{"compound": "Hf3GeO8", "space_group": "I-42m, tetragonal", "method": "HSE06", "calculated smallest direct band-gap energy Eg,dir [eV]": 6.59}
{"compound": "ZnIn2SnO6", "space_group": "R3", "method": "HSE06", "calculated smallest direct band-gap energy Eg,dir [eV]": 3.05, "calculated band gap with SOC [eV]": 3.02}
{"compound": "KFeC6O6N3·4H2O", "space_group": "P2/c", "method": "HSE06", "calculated smallest direct band-gap energy Eg,dir [eV]": 1.29}
{"compound": "WSiO5", "space_group": "C2/c", "method": "HSE06", "calculated smallest direct band-gap energy Eg,dir [eV]": 3.86, "calculated band gap with SOC [eV]": 3.80}
{"compound": "Sn(PO4)F", "space_group": "Pnma", "method": "HSE06", "calculated smallest direct band-gap energy Eg,dir [eV]": 4.98, "calculated band gap with SOC [eV]": 4.97}
{"compound": "ordered AuGaTe1.5Se0.5", "space_group": "C2, monoclinic", "method": "HSE06", "calculated smallest direct band-gap energy Eg,dir [eV]": 0.24, "calculated band gap with SOC [eV]": 0.10}
{"compound": "BeSiAsP", "space_group": "Cc, monoclinic", "method": "HSE06", "calculated smallest direct band-gap energy Eg,dir [eV]": 1.69}
{"compound": "Ag2CaS2", "space_group": "P-3m1, trigonal", "method": "HSE06", "calculated smallest direct band-gap energy Eg,dir [eV]": 1.86}
{"compound": "TlKCO3", "space_group": "C2/c, monoclinic", "method": "HSE06", "calculated smallest direct band-gap energy Eg,dir [eV]": 4.64, "calculated band gap with SOC [eV]": 4.31}
{"compound": "cubic PbZrO3", "space_group": "Pm-3m", "method": "HSE06", "calculated smallest direct band-gap energy Eg,dir [eV]": 3.48}
{"compound": "Ba4Nb2WO12", "space_group": "R-3m", "method": "HSE06", "calculated smallest direct band-gap energy Eg,dir [eV]": 4.09}
{"compound": "CdSiAsP", "space_group": "I212121, orthorhombic", "method": "HSE06", "calculated smallest direct band-gap energy Eg,dir [eV]": 1.83}
{"compound": "AgAlO2", "space_group": "P63/mmc", "lab value": "AgAlO2 (orthorhombic β, Pna21): band gap 2.95 eV", "method": "HSE06", "calculated smallest direct band-gap energy Eg,dir [eV]": 4.09, "calculated band gap with SOC [eV]": 2.84}
{"compound": "Al4PbCaO8", "space_group": "Imm2, orthorhombic", "method": "HSE06", "calculated smallest direct band-gap energy Eg,dir [eV]": 5.25}
{"compound": "Ca4Sb2Te", "space_group": "I-42d, tetragonal", "method": "HSE06", "calculated smallest direct band-gap energy Eg,dir [eV]": 2.10, "calculated band gap with SOC [eV]": 1.68, "density [g/cc]": 4.13, "energy relative to competing phases [meV per atom]": -16}
{"compound": "V3GaO9", "space_group": "C2/c, monoclinic", "method": "HSE06", "calculated smallest direct band-gap energy Eg,dir [eV]": 3.99}
{"compound": "In20Bi11TlSe48", "space_group": "F222, orthorhombic", "method": "HSEsol", "calculated smallest direct band-gap energy Eg,dir [eV]": 1.30, "density [g/cc]": 6.37, "energy relative to competing phases [meV per atom]": 93}
{"compound": "Ge3Se2S", "space_group": "Pnma, orthorhombic", "method": "HSE06+D3", "calculated smallest direct band-gap energy Eg,dir [eV]": 1.53, "calculated band gap with SOC [eV]": 1.51, "density [g/cc]": 4.99, "energy relative to competing phases [meV per atom]": 4}
{"compound": "HgCu2GeTe3S", "space_group": "Cm, monoclinic", "method": "HSE06", "calculated smallest direct band-gap energy Eg,dir [eV]": 0.49, "calculated band gap with SOC [eV]": 0.25}
{"compound": "BaP3", "space_group": "C2/m", "method": "HSE06", "calculated smallest direct band-gap energy Eg,dir [eV]": 1.33}
{"compound": "NaAsS2", "space_group": "P21/c, monoclinic", "lab value": "band gap 2.23 eV, density 2.86 g/cm³ (monoclinic, directly measured density)", "method": "r²SCANh", "calculated smallest direct band-gap energy Eg,dir [eV]": 2.05, "calculated band gap with SOC [eV]": 2.05, "density [g/cc]": 2.85}
{"compound": "Bi3AsTe6", "space_group": "R3m", "method": "HSE06+D3", "calculated smallest direct band-gap energy Eg,dir [eV]": 0.45, "density [g/cc]": 7.95, "energy relative to competing phases [meV per atom]": 19}
{"compound": "BaZnBO3F", "space_group": "P-6, hexagonal", "lab value": "optical gap 5.56 eV (UV cut-off)", "method": "HSE06", "calculated smallest direct band-gap energy Eg,dir [eV]": 6.09, "calculated band gap with SOC [eV]": 5.43, "density [g/cc]": 4.86, "energy relative to competing phases [meV per atom]": 16}
{"compound": "pyrite-type GeN2", "method": "HSE06", "calculated smallest direct band-gap energy Eg,dir [eV]": 4.46, "calculated band gap with SOC [eV]": 3.93}
{"compound": "ordered AlSb0.75As0.25", "space_group": "P-43m, cubic", "method": "HSE06+D3", "calculated smallest direct band-gap energy Eg,dir [eV]": 1.59, "calculated band gap with SOC [eV]": 1.31, "density [g/cc]": 4.29, "energy relative to competing phases [meV per atom]": 24}
{"compound": "ordered MgSn0.5Si0.5P2", "space_group": "I-4, tetragonal", "method": "HSE06", "calculated smallest direct band-gap energy Eg,dir [eV]": 2.34}
{"compound": "Sr2P2S6", "space_group": "P21/c, monoclinic", "method": "r2SCAN", "calculated smallest direct band-gap energy Eg,dir [eV]": 3.55}
{"compound": "Ba3Zn2P4", "space_group": "C2/m", "method": "HSE06", "calculated smallest direct band-gap energy Eg,dir [eV]": 0.35, "calculated band gap with SOC [eV]": 0.23, "density [g/cc]": 4.75, "energy relative to competing phases [meV per atom]": 5}
{"compound": "Cu2SrS2", "space_group": "P-3m1, trigonal", "method": "HSE06", "calculated smallest direct band-gap energy Eg,dir [eV]": 2.17, "calculated band gap with SOC [eV]": 2.16, "density [g/cc]": 4.90, "energy relative to competing phases [meV per atom]": 13}
{"compound": "Ge2Sb2Se5", "space_group": "P-3m1, trigonal", "method": "HSE06", "calculated smallest direct band-gap energy Eg,dir [eV]": 0.46, "calculated band gap with SOC [eV]": 0.39}
{"compound": "ordered LaTa0.5Nb0.5P2O12S", "space_group": "P1, triclinic", "method": "HSEsol", "calculated smallest direct band-gap energy Eg,dir [eV]": 4.28, "calculated band gap with SOC [eV]": 4.27, "density [g/cc]": 3.53, "energy relative to competing phases [meV per atom]": 63}
{"compound": "pyrochlore Pt2Lu2O7", "method": "HSE06", "calculated smallest direct band-gap energy Eg,dir [eV]": 3.87, "calculated band gap with SOC [eV]": 3.29, "density [g/cc]": 11.10, "energy relative to competing phases [meV per atom]": -134}